crystal & space group & system & method & result & experimental value \\
\hline
Hg$_{2}$As$_{3}$I & C2/c, monoclinic & - & GGA-PBE & cell length a 8.519 angstrom; lattice constant b 9.660 angstrom; lattice parameter c 8.383 angstrom; calculated density 7.307 g/cm³; average nearest-neighbor distance 2.658 angstrom; conventional-cell β 97.24 degrees & - \\
baddeleyite (zirconia) & - & (001) surface, slab thickness = 5.3 Å & GGA-PBE & calculated band-gap energy 3.94 eV & bulk ZrO2 (P21/c): band gap 5.5 eV \\
MgZnO$_{2}$ & P$\bar{4}$m2, tetragonal & Ga$_\text{Zn}$ center, dopant: Ga, 10% & PBEsol+U & calculated largest energy gap near the Fermi level 2.131 eV; calculated E$_{gap}$ (HOMO-LUMO) 0.000 eV & MgZnO2 (alloy, P63mc): band gap 4.5 eV (film) \\
(11$\bar{2}$0)-oriented Sn$_{2}$GeSi surface & R3m, rhombohedral & hydrogen-terminated film, 4.2 Å thick & GGA-PBEsol & ionization potential (IP) 4.98 eV & - \\